Calculated properties

Task: estimate the HSE06 result for VLa2CdO6 (R-3).
Answer: maximum spin magnetic moment on a single atom 0.837 μ_B

Task: estimate the OFR2 result for VCrBa2SO5 (I4mm) (keeping the Ba2CrNbSO5 lattice).
Answer: maximum spin magnetic moment on a single atom 2.734 μ_B

Q: What does HSE06 give for MoTeS4 (P2/m) ((100) biaxial strain, ε = +1%)?
A: The maximum spin magnetic moment on a single atom is 1.893 μ_B.

In experiments on CrCuO2 (R-3m), the ordered moment is 2.8 μB (for Cr, give or take 0.2, the largest moment of an elliptical helix, at 5 K, by neutron diffraction, on a single crystal).
Task: estimate the TASK result for CrCuO2 (Cmcm) (3 GPa).
Answer: maximum spin magnetic moment on a single atom 2.988 μ_B

Task: estimate the mBEEF result for AlCrCu2O4 (C2/m).
Answer: maximum spin magnetic moment on a single atom 2.851 μ_B

Q: What does B3LYP give for Fe2PbI6 (C2/m)?
A: The maximum spin magnetic moment on a single atom is 3.543 μ_B.

Task: estimate the HSE06 result for K2MnCl4Br2 (I4/mmm) (-1.2% biaxial strain in the (001) plane).
Answer: maximum spin magnetic moment on a single atom 3.314 μ_B, strain energy per atom 0.535 meV atom⁻¹ and average of the two in-plane principal stresses (tension taken as positive) -0.280 GPa

Measurements on unstrained WCuO4 (P-1) find an ordered moment of 0.67 μB (for Cu).
Q: What does r²SCAN give for monoclinic wolframite-type WCuO4 (P2/c) (+3% equibiaxial strain in (010), other strain components zero) (remark: not the ground state)?
A: The maximum spin magnetic moment on a single atom is 0.705 μ_B.

Task: estimate the mTASK result for CuZn2As2O8 (P-1).
Answer: maximum spin magnetic moment on a single atom 0.697 μ_B

Q: What does PBEsol give for RbCoF6 (R-3m) (on the lattice of RbIrF6) (remark: doubtful: two programs disagree under PBEsol)?
A: The maximum spin magnetic moment on a single atom is 1.329 μ_B.

Task: estimate the PBEsol result for MnSe (Pmc2_1) (keeping the MnS lattice).
Answer: maximum spin magnetic moment on a single atom 3.604 μ_B

Q: What does r²SCAN give for OsKF6 (R-3m)?
A: The maximum spin magnetic moment on a single atom is 1.672 μ_B.

Q: What does MS-B86bl give for Cr3Rb3Se2S4 (P1)?
A: The maximum spin magnetic moment on a single atom is 3.079 μ_B.

Q: What does SCAN give for Sn2CrTiO8 (Immm)?
A: The maximum spin magnetic moment on a single atom is 2.061 μ_B.

Task: estimate the rVV10 result for InGeCrF6 (P3) (+0.75% uniaxial strain parallel to [11-20]).
Answer: maximum spin magnetic moment on a single atom 2.473 μ_B, strain energy per atom 0.114 meV atom⁻¹ and longitudinal stress in uniaxial tension (+) or compression (−) 0.295 GPa

Task: estimate the HSE06 result for kutnahorite (MnCaC2O6).
Answer: maximum spin magnetic moment on a single atom 4.495 μ_B